First-principles data

Compound  Space group  Case  Functional  Volume per atom [A^3/atom]  observed
Li2TiGeO5  P4/nmm  at 15 GPa  PET-OMat-S (machine-learned potential)  10  -
cubic RbHgF3  Pm-3m, #221  biaxially strained by +1% in the (001) plane  CHGNet 0.3.0 (machine-learned potential)  20  unstrained RbHgF3 (Pm-3m): volume 17.86 Å³/atom (diffraction)